(100)-oriented orthorhombic SrZrO<sub>3</sub> surface [Pnma], 11.8-Å-thick slab by MACE-MPA-0 (machine-learned potential) => surface energy 1.07 J/m²
B2 CoAl [Pm-3m], neutral Co vacancy, 32-atom cell by PBE (remark: doubtful) => M<sub>tot</sub> per cell 0.820 Bohr magnetons
TaWO<sub>4</sub> [Cmmm], Cl-for-O substitution (next to 2 Ta and 1 W), 1/16 substitution by r2SCAN => average DOS within approximately ±0.4 eV of the Fermi level 0.439 states/eV per atom
Mg<sub>4</sub>SiGe<sub>3</sub>N<sub>8</sub> [P1] by LDA => electron band mass 0.29 m0
FeB-type TiSi by PBE => lattice parameter a 6.536 angstrom, unit cell dimension b 3.652 angstrom, unit cell dimension c 5.010 angstrom [measured: a = 6.55, b = 3.64, c = 4.99 Å (published cell of synthetic TiSi, on the paper's own axes)]
Ge<sub>2</sub>SSe [Pmc2<sub>1</sub>], 2D form, 1 monolayer by HSE06@PBE => calculated direct gap E<sub>g</sub>,dir 1.952 eV [measured: bulk Ge2SSe (alloy, Pnma): smallest direct gap = 1.38 eV (polarised absorption and photoreflectance)]
(110)-oriented AgNiCuAl surface [P4mm], 4.1-Å-thick slab by PBEsol (remark: doubtful) => average DOS within approximately ±0.2 eV of the Fermi level 0.477 states/eV per atom
orthorhombic SrF<sub>2</sub>, S-for-F substitution (3-fold site), 1/16 substitution by PBE => M<sub>tot</sub> per cell 1 Bohr magnetons, highest spin magnetic moment among all atomic sites 0.431 Bohr magnetons